| crystal | symmetry | system | lab value | theory | remark | result |
|---|---|---|---|---|---|---|
| Be2Hf intermetallic | P6/mmm | uniaxial [11-20] strain of +1.5% | - | HSE06 hybrid DFT | - | V/N 13.1 A^3/atom |
| barium palladium sulfide BaPdS2 | Cmcm | -3% (001) biaxial strain | - | optB88-vdW | - | E_strained − E_unstrained 17.23 meV atom⁻¹; avg. in-plane stress (+ = tension) -3.748 GPa |
| MoCo4Ga3 intermetallic | P4/mmm | - | - | DFT (PBEsol) | - | density 9.599 g/cm³; average distance from each atom to its closest neighbor 2.467 Å; length of lattice vector a 2.740 Å; unit cell dimension c 12.46 Å; average nearest-neighbor distance at the 8-coordinate Mo site 2.596 Å |
| KCu4S3 | P4/mmm | -1% biaxial strain in the (001) plane | - | r2SCAN meta-GGA | - | D(E) averaged from about 0.2 eV below to about 0.2 eV above EF 0.464 states/eV per atom |
| ordered MgSe0.5Te0.5 | Pmc2_1 | Pm configuration, 67% heteroatomic pairs | - | DD-RSH-CAM | doubtful: a label or description may not fit the structure that was computed | theoretical Eg 3.55 eV |
| ordered Mg0.25Cd0.25Zn0.5O | I-4m2 | - | - | PBEsol+U | - | effective mass of electrons 0.19 m_e |
| HfCuIn | P-62m | - | - | PET-OMat-S (machine-learned potential) | - | V/N 18.3 A^3/atom |
| aluminum copper indium oxide Al2CuInO5 | P3m1 | using the Sc2CuInO5 cell parameters | - | rev-vdW-DF2 | doubtful | spin polarization P close to the Fermi level -30.90 % |
| rhenium triboride | R-3m | +3% (0001) biaxial strain | - | PET-MAD-S 1.6 (machine-learned potential) | - | V/N 9.2 A^3/atom |
| β-cristobalite-type germania | I-42d | - | GeO2 (amorphous): Young's modulus 43.1 GPa; GeO2 (amorphous, vitreous): shear modulus 18.1 GPa (298 K) | DFT (PBEsol) | - | Hill shear modulus 17.54 GPa; Hill Young's modulus EH 43.17 GPa; second-order elastic constant C11 59.35 GPa; second-order elastic constant C12 -5.77 GPa; second-order elastic constant C13 22.54 GPa |
| PuO | R-3m | - | - | DFT (PBEsol) | - | Hill shear modulus 99.42 GPa; Hill Young's modulus EH 248.1 GPa; second-order elastic constant C11 296.2 GPa; second-order elastic constant C12 75.47 GPa; second-order elastic constant C13 124.3 GPa; second-order elastic constant C33 234.0 GPa |
| C10H6B2F4N4 | C2/m | at 6 GPa | - | r2SCAN+D3(BJ) | without LO-TO splitting | highest Γ-point phonon frequency 3534 cm-1 |
| BaIrO2 | Cmcm | - | - | MGGAC | - | D(E) averaged from about 0.2 eV below to about 0.2 eV above EF 0.400 states/eV per atom |
| cubic CaVO3 | Pm-3m | - | - | DFT (PBEsol) | doubtful | V/N 10.6 A^3/atom |
| barium copper oxide BaCu2O3 | Cmmm | +1% equibiaxial strain in (001), other strain components zero | - | PBEsol+DMFT | - | max. long-lived d moment (PM state) 0.801 μB; maximum instantaneous local moment of a d shell 0.924 μB |
| Pd7Cd intermetallic | Fm-3m | - | - | PET-MAD-S 1.6 (machine-learned potential) | - | speed of sound (longitudinal, polycrystalline) 4.334 km/s; shear sound speed (polycrystalline) 1.953 km/s; Debye temperature ΘD from the average sound velocity 263.9 K |
| C32H34N2O2Se2 | P-1 | - | - | r2SCAN+rVV10 | - | theoretical minimum direct energy gap 0.992 eV |
| La3ScAl5Ga6 intermetallic | F222 | - | - | DFT (PBEsol) | - | density 5.508 g/cm³; average distance from each atom to its closest neighbor 2.700 Å; length of lattice vector a 6.030 Å; lattice parameter b 11.14 Å; unit cell dimension c 18.22 Å; average nearest-neighbor distance at the 8-coordinate Al site 2.827 Å |
| scandium niobate | C2/c | - | - | r2SCAN meta-GGA | - | shortest Nb–X distance (X any atom) 1.863 Å |
| ordered InP0.5As0.5 | Pm | +0.5% (100) biaxial strain | - | r2SCAN meta-GGA | - | d_max from P to its first coordination shell 2.581 Å; ε⊥ (normal to the (100) plane) -0.371 % |
| lanthanum ruthenium selenide La5RuSe4 | I4/m | - | - | PBEsol+DMFT | - | theoretical Eg 0.00 eV |
| WRh3 intermetallic | Pm-3m | - | WRh3 (P63/mmc): volume 14.00 Å³/atom (diffraction) | LAK | - | V/N 14.6 A^3/atom |
| HfPdGa intermetallic | P-62m | - | - | r2SCAN+SOC | - | heat of formation -0.74 eV per atom |
| ordered Sn0.2Si0.8 | I4_1/amd | using the GeSi4 cell parameters | - | GFN1-xTB (tight binding) | - | second-order elastic constant C44 23.85 GPa; Poisson's ratio (Hill) 0.383; speed of sound (longitudinal, polycrystalline) 6.494 km/s; shear sound speed (polycrystalline) 2.832 km/s; Debye temperature ΘD from the average sound velocity 337.6 K |
| MnP-type molybdenum monoarsenide | Pnma | uniaxial [010] strain of -0.75% | - | r2SCAN meta-GGA | - | V/N 16.2 A^3/atom |
| Hf4Fe2IrRh intermetallic | P4/mmm | - | - | PET-OMat-S (machine-learned potential) | - | lowest ω_opt(Γ) (< 0 if imaginary) 82.12 cm-1 |
| MnNi3Co intermetallic | I4mm | - | - | DFT (PBEsol) | - | heat of formation 0.09 eV per atom |
| Cu2HgSiSSe3 | Cm | - | - | PET-OMat-S (machine-learned potential) | - | Hill shear modulus 22.86 GPa; Hill Young's modulus EH 60.92 GPa; Poisson's ratio (Hill) 0.333; speed of sound (longitudinal, polycrystalline) 3.955 km/s; shear sound speed (polycrystalline) 1.981 km/s; Debye temperature ΘD from the average sound velocity 235.2 K |
| ZnInPSe | R3m | - | - | r2SCAN meta-GGA | - | lowest ω_opt(Γ) (< 0 if imaginary) 54.83 cm-1 |
| silver lithium tungsten oxide AgLiWO4 | I-4 | - | - | evGW0@r2SCAN | - | theoretical minimum direct energy gap 5.638 eV |
| delafossite LaCuO2 | - | - | - | MGGAC | doubtful | hole conductivity effective mass (directional harmonic mean) 3.906 m_e |
| Ca2In3MnS8 | R-3m | - | - | r2SCAN meta-GGA | - | density 3.629 g/cm³; average distance from each atom to its closest neighbor 2.580 Å; length of lattice vector a 7.861 Å; unit cell dimension c 18.88 Å; average nearest-neighbor distance at the 4-coordinate Ca site 2.669 Å |